## CuAlTe2 [I-42d], temperature: 300
Boltzmann equation in PBEsol results
directionally averaged lattice thermal conductivity κl at 300 K from the phonon BTE with PBEsol force constants: 11.73 W/(m·K)
lattice thermal conductivity along the least conductive direction at 300 K (BTE, PBEsol): 11.64 W/(m·K)
ratio of highest to lowest directional lattice thermal conductivity at 300 K from the Boltzmann transport equation with PBEsol: 1.01
mean relative phonon linewidth at 300 K (BTE, PBEsol): 1.05 %
ratio of off-diagonal to total phonon thermal conductivity at 300 K in a PBEsol BTE calculation: 0.89 %
measured: thermal conductivity = 0.032 W/(cm K) (chalcopyrite)

## SnCdAg₂Te₃Se [No. 8], temperature: 300
Boltzmann equation in PBEsol results
remark: without scattering by electrons
directionally averaged lattice thermal conductivity κl at 300 K from the phonon BTE with PBEsol force constants: 1.30 W/(m·K)
lattice thermal conductivity along the least conductive direction at 300 K (BTE, PBEsol): 1.23 W/(m·K)
ratio of highest to lowest directional lattice thermal conductivity at 300 K from the Boltzmann transport equation with PBEsol: 1.09

## CaSnO3 [R-3], temperature: 300, grain: 20
Boltzmann equation in PBEsol results
directionally averaged lattice thermal conductivity κl at 300 K from the phonon BTE with PBEsol force constants: 10.98 W/(m·K)
lattice thermal conductivity along the least conductive direction at 300 K (BTE, PBEsol): 8.44 W/(m·K)
ratio of highest to lowest directional lattice thermal conductivity at 300 K from the Boltzmann transport equation with PBEsol: 1.45
mean relative phonon linewidth at 300 K (BTE, PBEsol): 1.60 %
ratio of off-diagonal to total phonon thermal conductivity at 300 K in a PBEsol BTE calculation: 3.00 %
average lattice thermal conductivity for a grain size of 20 nm at 300 K (BTE, PBEsol): 3.78 W/(m·K)
measured: CaSnO3 (Pnma): thermal conductivity = 0.0302 W/(cm K) (ceramic, 317.9 K, sample density 5.08 g/cm3, water absorption 0.57%, longitudinal heat flow)

## ZnAg₂SiTe₄ [No. 121], temperature: 300
Boltzmann equation in PBEsol results
remark: without scattering by electrons
directionally averaged lattice thermal conductivity κl at 300 K from the phonon BTE with PBEsol force constants: 1.64 W/(m·K)
lattice thermal conductivity along the least conductive direction at 300 K (BTE, PBEsol): 1.34 W/(m·K)
ratio of highest to lowest directional lattice thermal conductivity at 300 K from the Boltzmann transport equation with PBEsol: 1.34

## InHf₂N [No. 194], temperature: 300, grain: 20
Boltzmann equation in PBEsol results
remark: without scattering by electrons; metallic, and in good metals electrons carry most of the heat; the lattice part leaves out scattering by electrons, so may be too high
directionally averaged lattice thermal conductivity κl at 300 K from the phonon BTE with PBEsol force constants: 20.38 W/(m·K)
lattice thermal conductivity along the least conductive direction at 300 K (BTE, PBEsol): 10.95 W/(m·K)
ratio of highest to lowest directional lattice thermal conductivity at 300 K from the Boltzmann transport equation with PBEsol: 2.29
average lattice thermal conductivity for a grain size of 20 nm at 300 K (BTE, PBEsol): 6.41 W/(m·K)

## Sr4Al6O12Te [I-43m], temperature: 300
Boltzmann equation in PBEsol results
directionally averaged lattice thermal conductivity κl at 300 K from the phonon BTE with PBEsol force constants: 1.42 W/(m·K)
lattice thermal conductivity along the least conductive direction at 300 K (BTE, PBEsol): 1.42 W/(m·K)
ratio of highest to lowest directional lattice thermal conductivity at 300 K from the Boltzmann transport equation with PBEsol: 1.00
mean relative phonon linewidth at 300 K (BTE, PBEsol): 5.52 %
ratio of off-diagonal to total phonon thermal conductivity at 300 K in a PBEsol BTE calculation: 36.58 %

## zinc-blende BP [No. 216], temperature: 300
Boltzmann equation in PBEsol results
directionally averaged lattice thermal conductivity κl at 300 K from the phonon BTE with PBEsol force constants: 502.27 W/(m·K)
lattice thermal conductivity along the least conductive direction at 300 K (BTE, PBEsol): 502.27 W/(m·K)
ratio of highest to lowest directional lattice thermal conductivity at 300 K from the Boltzmann transport equation with PBEsol: 1.00
mean relative phonon linewidth at 300 K (BTE, PBEsol): 0.16 %
ratio of off-diagonal to total phonon thermal conductivity at 300 K in a PBEsol BTE calculation: 0.12 %
measured: thermal conductivity = 350 W/(m K) (300 K)

## perovskite WLaN₃, temperature: 300, grain: 20
Boltzmann equation in PBEsol results
directionally averaged lattice thermal conductivity κl at 300 K from the phonon BTE with PBEsol force constants: 6.39 W/(m·K)
lattice thermal conductivity along the least conductive direction at 300 K (BTE, PBEsol): 6.31 W/(m·K)
ratio of highest to lowest directional lattice thermal conductivity at 300 K from the Boltzmann transport equation with PBEsol: 1.02
mean relative phonon linewidth at 300 K (BTE, PBEsol): 2.13 %
ratio of off-diagonal to total phonon thermal conductivity at 300 K in a PBEsol BTE calculation: 7.44 %
average lattice thermal conductivity for a grain size of 20 nm at 300 K (BTE, PBEsol): 3.78 W/(m·K)

## Sn₂Cd₂AsP₃ [No. 5], temperature: 300
Boltzmann equation in PBEsol results
directionally averaged lattice thermal conductivity κl at 300 K from the phonon BTE with PBEsol force constants: 11.95 W/(m·K)
lattice thermal conductivity along the least conductive direction at 300 K (BTE, PBEsol): 11.19 W/(m·K)
ratio of highest to lowest directional lattice thermal conductivity at 300 K from the Boltzmann transport equation with PBEsol: 1.13
mean relative phonon linewidth at 300 K (BTE, PBEsol): 0.88 %
ratio of off-diagonal to total phonon thermal conductivity at 300 K in a PBEsol BTE calculation: 0.41 %

## Hg₂MgSe₃ [No. 44], temperature: 300
Boltzmann equation in PBEsol results
remark: without scattering by electrons
directionally averaged lattice thermal conductivity κl at 300 K from the phonon BTE with PBEsol force constants: 0.99 W/(m·K)
lattice thermal conductivity along the least conductive direction at 300 K (BTE, PBEsol): 0.78 W/(m·K)
ratio of highest to lowest directional lattice thermal conductivity at 300 K from the Boltzmann transport equation with PBEsol: 1.60

## RbGdCdTe3 [Cmcm], temperature: 300
Boltzmann equation in PBEsol results
remark: without scattering by spins
directionally averaged lattice thermal conductivity κl at 300 K from the phonon BTE with PBEsol force constants: 0.664 W/(m·K)
lattice thermal conductivity along the least conductive direction at 300 K (BTE, PBEsol): 0.24 W/(m·K)
ratio of highest to lowest directional lattice thermal conductivity at 300 K from the Boltzmann transport equation with PBEsol: 4.55

## AgAlTe2 [I-42d], temperature: 300, grain: 20
Boltzmann equation in PBEsol results
directionally averaged lattice thermal conductivity κl at 300 K from the phonon BTE with PBEsol force constants: 2.13 W/(m·K)
lattice thermal conductivity along the least conductive direction at 300 K (BTE, PBEsol): 2.04 W/(m·K)
ratio of highest to lowest directional lattice thermal conductivity at 300 K from the Boltzmann transport equation with PBEsol: 1.07
mean relative phonon linewidth at 300 K (BTE, PBEsol): 2.32 %
ratio of off-diagonal to total phonon thermal conductivity at 300 K in a PBEsol BTE calculation: 3.80 %
average lattice thermal conductivity for a grain size of 20 nm at 300 K (BTE, PBEsol): 0.752 W/(m·K)